First-principles data

1. anatase O2Ti (I41/amd, tetragonal), +2% biaxial strain in the (001) plane, other dimensions held: r2SCAN+D3(BJ) total (electronic + ionic) dielectric constant 94.7 [expt.: unstrained O2Ti (anatase, I41/amd): static permittivity = 31 (average over directions)]
2. SnO2 (P3121), at 5 GPa: DFT-PBE lattice constant a 4.972 Å, lattice parameter c 6.055 Å, crystal density 5.791 g/cm^3, nearest-neighbor distance averaged over all atoms 1.959 Å, mean bond length between the Sn site and its 4 nearest neighbours 1.969 Å [expt.: SnO2 (tetragonal, P42/mnm) at ambient pressure: density = 7 g/cm³]
3. rhombohedral ordered Sc0.5In0.5N (R-3m, rhombohedral): DFT-PBE elastic stiffness coefficient c13 84.83 GPa, elastic stiffness coefficient c33 331.9 GPa, elastic stiffness coefficient c44 77.35 GPa
4. cubic Ag2F6InSc (Fm-3m, cubic): PET-MAD-S 1.6 (machine-learned potential) heat of formation -2.36 eV/atom
5. orthorhombic NbSi4TaV2 (Pmmm, orthorhombic), on the lattice of TaZr2NbSi4: DFT-PBE average DOS within approximately ±0.2 eV of the Fermi level 0.757 states/eV per atom
6. trigonal BInSb2 (P3m1, trigonal): PET-OMat-S (machine-learned potential) compression modulus 48 GPa
7. orthorhombic HfNbO8Zr2 (Pmm2, orthorhombic), +0.8% uniaxial strain along [001]: MACE-MPA-0 (machine-learned potential) average volume per atom 11.5 Å^3/atom
8. trigonal Al3AsP2 (P3m1, trigonal), +0.5% uniaxial strain along [0001]: DFT-PBE average volume per atom 21.8 Å^3/atom
9. VTiNbO6 (Cm): DFT-PBE maximum local spin moment 1.632 Bohr magnetons
10. trigonal Ga4SSe2Te (P3m1, trigonal): SevenNet-l3i5+D3(BJ) (machine-learned potential) average volume per atom 25.4 Å^3/atom
11. rhombohedral GeSSn4Te4 (R3m, rhombohedral), +3% biaxial strain in the (11-20) plane: DFT-PBE out-of-plane strain normal to (11-20) -1.702 %
12. ZnHgSeTe (Pmm2): DFT (LDA) average volume per atom 27.6 Å^3/atom
13. cotunnite-type H2Sr, -3.6% biaxial strain in the (001) plane, other dimensions held: WC m_e* 0.54 m_e
14. trigonal ordered MoS1.25Se0.75 (P3m1, trigonal), +1.2% biaxial strain in the (0001) plane: SCAN hole conductivity effective mass (directional harmonic mean) 0.811 m_e
15. monoclinic Ge2In2O7, +2% uniaxial strain along [010]: GW (G0W0 from PBE) calculated band gap E_g 3.58 eV [expt.: unstrained Ge2In2O7 (C2/m): band gap = 4.43 eV]
16. monoclinic Ge3PbSi2 (Cm, monoclinic), +0.75% biaxial strain in the (100) plane: DFT-PBE average DOS within approximately ±0.4 eV of the Fermi level 0.118 states/eV per atom, strain-induced change in total energy 0.879 meV per atom, half-trace of the in-plane stress tensor (compression negative) 0.731 GPa
17. orthorhombic Pt2Ru (Immm, orthorhombic): DFT-r2SCAN calculated band gap E_g 0.00 eV
18. rhombohedral As2Ga4InP3 (R3m, rhombohedral), +1% uniaxial strain along [0001]: DFT-PBE lattice constant a 4.011 Å, lattice parameter c 50.01 Å, crystal density 4.551 g/cm^3, nearest-neighbor distance averaged over all atoms 2.446 Å, minimum first-shell coordination distance d_min of P 2.401 Å, maximum first-shell P–neighbour separation r_max 2.585 Å
19. Al2Re (P-3m1): SevenNet-l3i5 (machine-learned potential) average volume per atom 14.1 Å^3/atom
20. pyrite-type OsS2 (Pa-3): PET-MAD-S 1.6 (machine-learned potential) longitudinal sound speed in the polycrystalline material 6.161 km s⁻¹, transverse wave speed c_T in a polycrystalline solid 3.793 km s⁻¹, Debye temperature Θ_D from the average sound velocity 505.7 K
21. rhombohedral CoMo4Ni (R-3m, rhombohedral): DFT-PBE average DOS within approximately ±0.2 eV of the Fermi level 1.273 states/eV per atom, spin polarization near E_F 0.47 %
22. Hf3ZrC4 (Cmmm), +1.5% uniaxial strain along [100]: DFT-PBEsol average DOS within approximately ±0.2 eV of the Fermi level 0.146 states/eV per atom, strain-induced change in total energy 3.597 meV per atom, uniaxial stress (+ tensile, − compressive) 6.332 GPa
23. rhombohedral BiLi2NbO6 (R-3, rhombohedral): PBE+U m_e* 0.97 m_e
24. cubic B6La (Pm-3m, cubic): MS2 average volume per atom 10.1 Å^3/atom [expt.: volume = 10.26 Å³/atom (diffraction)]